rhombohedral ZnMgO2 (R-3m), uniaxial strain ε = +1% along [0001] / PBEsol (remark: without LO-TO splitting) / highest Γ-point phonon frequency 612 1/cm
rhombohedral Hg3Cd3BeS7 (R3m) / PBE / volume 25.1 Å^3/atom
CuFe2Co2Ni7 (P-4m2), +2.25% shear strain between [110] and [001] / PBEsol / N(E) within ~0.4 eV of EF 0.992 states/eV per atom / spin polarization P close to the Fermi level -55.15 % / maximum atom-resolved spin moment 2.632 μ_B / strain energy 2.559 meV atom⁻¹ / τ 3.463 GPa
tetragonal Al3CuLa (I4mm) / LDA / N(E) within ~0.2 eV of EF 0.291 states/eV per atom
orthorhombic In2Fe (Fmmm) / rSCAN / N(E) within ~0.4 eV of EF 0.495 states/eV per atom / maximum atom-resolved spin moment 2.624 μ_B
trigonal ZnHgMgTe3 (P3m1) / PBE+D3 / lowest optical phonon frequency at Γ (imaginary shown as negative) 21.34 1/cm
antiperovskite Ca3SnO (Pm-3m) / PBEsol / K0 60 GPa
quartz (SiO2) (P3221) / MACE-MPA-0 (machine-learned potential) / K0 35 GPa [experiment: bulk modulus 36 GPa (quartz, 298 K)]
GeSiO4 (C2), +2.4% uniaxial strain along [100], other dimensions held / optB88-vdW / average electron effective mass 1.44 m_e
CrSi2-type Sn2Hf, (0001) in-plane biaxial strain of +2.4% / r2SCAN / unit-cell edge length a 5.644 Å / cell parameter along the c axis 7.567 Å / theoretical density 9.926 g/cm3 / average distance from each atom to its closest neighbor 2.999 Å / shortest Sn nearest-neighbour distance 2.999 Å / maximum first-shell Sn–neighbour separation r_max 3.284 Å [experiment: unstrained Sn2Hf (P6222): a = 5.47, c = 7.599 Å (powder X-ray diffraction)]
trigonal Au6Cs4S5 (P31m), uniaxial strain ε = -1.5% along [11-20] / PET-OMat-S+D3(BJ) (machine-learned potential) / strain energy 0.235 meV atom⁻¹ / longitudinal stress in uniaxial tension (+) or compression (−) -0.180 GPa
monoclinic Pb4IBr7 (Cm) / AM05 / volume 38.5 Å^3/atom